DFT results

| formula | symmetry | system | observed | theory | remark | result |
|---|---|---|---|---|---|---|
| Na2MgSe2 | Ibam, #72 | - | - | HSE06@PBE | - | calculated largest gap near EF 3.047 eV; calculated energy gap between occupied and unoccupied states 3.047 eV |
| LiNiO6I | P312 | (11-20) surface, 5.0 Å film | - | vdW-DF2 | - | E_vac − EF 7.09 eV |
| VNbO4(100) | I-4m2, #119 | 7.7 Å slab | - | DFT (PBE) | - | E_vac − EF 4.37 eV |
| Hf2N2O(100) | C2/m, #12 | 17.8 Å slab | - | DFT (PBE) | doubtful: it includes the strain energy of another functional's geometry | surface formation energy 1.57 J/m² |
| SnCuO2 | P4mm | - | - | PBE+U+D3 | - | calculated band gap 0.00 eV |
| ZnAlInSe4 | I-4, #82 | - | - | DFT-LDA | - | effective mass of electrons 0.13 m0 |
| orthorhombic MgSiN2 | Pna2_1, #33 | neutral missing N atom (v_N) (site 1 of 2), 32-atom supercell | undoped MgSiN2 (wurtzite-type superstructure, orthorhombic, Pna21): band gap 5.6 eV (powder, X-ray absorption and emission spectroscopy) | DFT (PBEsol) | - | calculated largest gap near EF 1.846 eV; calculated energy gap between occupied and unoccupied states 0.344 eV |
| PtNiSi2 | Pmn2_1, #31 | at a (010) biaxial strain of -3.6%, indices referred to the ordered structure's axes | - | r2SCAN meta-GGA | - | electronic density of states near the Fermi level (within about 0.4 eV) 0.271 states/eV per atom |
| PdSeS | Pca2_1, #29 | - | PdSeS (alloy, Pbca): band gap 0.65 eV | WC | - | calculated lowest direct bandgap 1.041 eV |
| NbMoN2 | P-6m2 | (11-20) surface, 5.9 Å film | - | PET-OMAD-S (machine-learned potential) | - | surface formation energy 1.91 J/m² |
| TaMoSe3Te | P3m1, #156 | neutral antisite Mo on the Te sublattice (Mo_Te), 24-atom host supercell, chemical potentials taken from the elemental phases | - | PET-MAD-S 1.6 (machine-learned potential) | doubtful: it includes the strain energy of another functional's geometry | formation energy 3.10 eV |
| CdIrO3 | Cmcm | - | - | MACE-MPA-0 (machine-learned potential) | - | ΔHf -0.94 eV/atom |